Computed values

InAlGa2N3P (space group Pm) by RPBE → mean atomic volume 15.0 Å^3/atom
ordered InSb0.25P0.75 (space group P-43m), (001) plane strained biaxially by +4.5% by GFN1-xTB (tight binding) → mean atomic volume 28.9 Å^3/atom
3C-SiC (space group F-43m) by PBE → mean atomic volume 10.5 Å^3/atom [lab value: volume 10.35 Å³/atom (diffraction)]
Mg3H4O5 (space group P-3m1) by rev-vdW-DF2 → mean atomic volume 8.3 Å^3/atom
Al5PAs4 (space group R3m), -1% biaxial strain in the (0001) plane by vdW-DF-cx → mean atomic volume 22.5 Å^3/atom
orthorhombic perovskite LaMnO3, (001) plane strained biaxially by -1.6% by r2SCAN → mean atomic volume 11.8 Å^3/atom [lab value: unstrained LaMnO3 (Pnma): volume 12.12 Å³/atom (diffraction)]
NiAgCu4Al2 (space group R3m), -1.6% uniaxial strain along [11-20] by PBEsol → mean atomic volume 12.5 Å^3/atom
bcc Fe (space group Im-3m) by r2SCAN → mean atomic volume 11.8 Å^3/atom [lab value: volume 11.70 Å³/atom (8 K, diffraction)]